First-principles data

- YBiO$_4$ in C2/c: DFT-r2SCAN formation energy -2.21 eV/atom
- CsLiGeF$_6$ in P312: PET-MAD-S 1.6 (machine-learned potential) formation energy -2.99 eV/atom
- BaSrLaTaO$_6$ in Cm: WC (remark: doubtful: it includes the strain energy of another functional's geometry) formation energy -3.14 eV/atom
- Sn$_2$WMoSe$_8$ in P3m1: rVV10 formation energy -0.19 eV/atom
- InTlBi$_2$ in I$\bar{4}$2d: DFT-HSE06 formation energy 0.05 eV/atom
- C$_4$F$_{12}$P$_2$ in P$\bar{1}$: MS0 (remark: doubtful: it includes the strain energy of another functional's geometry) formation energy -1.30 eV/atom
- WMo2 in Cmcm: DFT-HSE06 (remark: doubtful: it includes the strain energy of another functional's geometry) formation energy 0.00 eV/atom
- GaAl4P2As3 in R3m: PET-OMat-S (machine-learned potential) formation energy -0.50 eV/atom
- Cs2SrCdCl6 in Fm-3m: DFT (LDA) (remark: doubtful: it includes the strain energy of another functional's geometry) formation energy -2.06 eV/atom
- Zr$_3$PtS$_3$Se$_5$ in P3m1: DFT (LDA) (remark: doubtful: it includes the strain energy of another functional's geometry) formation energy -1.27 eV/atom
- 3R-MoTe$_2$ in R3m: DFT-HSE06 (remark: doubtful: it includes the strain energy of another functional's geometry) formation energy -0.33 eV/atom [observed: MoTe2 (P21/m): formation enthalpy = -84 kJ/mol (powder, 298.15 K, quoted from O'Hare and Hope)]
- Pt2Te2Cl3F in P1: GAM (remark: doubtful: it includes the strain energy of another functional's geometry) formation energy -0.60 eV/atom